First-principles data

rhombohedral Sr$_{2}$CoAl (space group #160), in the Sr$_{2}$PdAl lattice
functional: r2SCAN meta-GGA
elastic modulus C$_{13}$: 5.62 GPa
elastic modulus C$_{33}$: 20.58 GPa
elastic modulus C$_{44}$: 4.72 GPa
Voigt-Reuss-Hill Poisson ratio ν$_{VRH}$: 0.297
polycrystalline longitudinal sound velocity: 2.872 km/s
aggregate shear-wave velocity V$_{S}$: 1.542 km/s

trigonal IrTeBr (space group #156)
functional: vdW-DF
elastic modulus C$_{13}$: 13.48 GPa
elastic modulus C$_{33}$: 23.98 GPa
elastic modulus C$_{44}$: 7.04 GPa
Voigt-Reuss-Hill Poisson ratio ν$_{VRH}$: 0.278

tetragonal CoFeAs (space group #129)
functional: GGA-PBEsol
elastic modulus C$_{13}$: 124.3 GPa
elastic modulus C$_{33}$: 389.8 GPa
elastic modulus C$_{44}$: 57.92 GPa
maximum site-projected spin moment: 1.914 μ_B
Voigt-Reuss-Hill Poisson ratio ν$_{VRH}$: 0.324
polycrystalline longitudinal sound velocity: 5.709 km/s

tetragonal PtPd$_{2}$Tl (space group #123)
functional: r2SCAN meta-GGA
elastic modulus C$_{13}$: 151.6 GPa
elastic modulus C$_{33}$: 197.0 GPa
elastic modulus C$_{44}$: 61.24 GPa
Voigt-Reuss-Hill Poisson ratio ν$_{VRH}$: 0.390
polycrystalline longitudinal sound velocity: 3.787 km/s
aggregate shear-wave velocity V$_{S}$: 1.609 km/s

tetragonal MnCoGe (space group #107)
functional: HISS
remark: doubtful: it relaxed to a cell whose proportions differ from the given one's by over 8%
elastic modulus C$_{13}$: 81.27 GPa
elastic modulus C$_{33}$: 127.9 GPa
elastic modulus C$_{44}$: 73.52 GPa
maximum site-projected spin moment: 4.238 μ_B
Voigt-Reuss-Hill Poisson ratio ν$_{VRH}$: 0.287
polycrystalline longitudinal sound velocity: 4.885 km/s
observed: MnCoGe (hexagonal Ni2In-type, P63/mmc): ordered moment 2.4 μB (for Mn, NMR)

Cr2AlC (space group R3m)
functional: r2SCAN meta-GGA
elastic modulus C$_{13}$: 113.2 GPa
elastic modulus C$_{33}$: 388.0 GPa
elastic modulus C$_{44}$: 144.2 GPa
Voigt-Reuss-Hill Poisson ratio ν$_{VRH}$: 0.210
polycrystalline longitudinal sound velocity: 8.562 km/s
aggregate shear-wave velocity V$_{S}$: 5.187 km/s
observed: Cr2AlC (211 MAX phase, P63/mmc): transverse speed of sound 4770 m/s; Cr2AlC (P63/mmc): Poisson's ratio 0.2, longitudinal speed of sound 7.215 km/s (polycrystal, ultrasonic speeds of sound)

tetragonal HgIn$_{2}$S$_{4}$ (space group #82)
functional: PBEsol+D3
elastic modulus C$_{13}$: 33.20 GPa
elastic modulus C$_{33}$: 52.21 GPa
elastic modulus C$_{44}$: 26.74 GPa
Voigt-Reuss-Hill Poisson ratio ν$_{VRH}$: 0.308
polycrystalline longitudinal sound velocity: 3.359 km/s
aggregate shear-wave velocity V$_{S}$: 1.771 km/s

tetragonal Co$_{5}$Al (space group #123)
functional: GGA-PBEsol
elastic modulus C$_{13}$: 200.4 GPa
elastic modulus C$_{33}$: 249.3 GPa
elastic modulus C$_{44}$: 168.4 GPa
maximum site-projected spin moment: 1.725 μ_B
Voigt-Reuss-Hill Poisson ratio ν$_{VRH}$: 0.311
polycrystalline longitudinal sound velocity: 6.381 km/s